Computed values

## IrRh2Co3 in Cm, #8, shear strain of +6.75% between the [010] and [001] directions
LDA results
density of states within about 0.2 eV of the Fermi energy: 1.416 states/eV per atom
spin polarisation of the electronic states near the Fermi level: 8.79 %
highest spin moment of any atom: 1.495 μ_B

## zinc-blende MgO
rigid-ion Morse (force field) results
remark: without LO-TO splitting
highest phonon wavenumber at q = 0 (without LO–TO splitting): 476 cm⁻¹
observed: MgO (rocksalt, Fm-3m): highest zone-centre phonon = 401 cm⁻¹ (powder, IR absorption)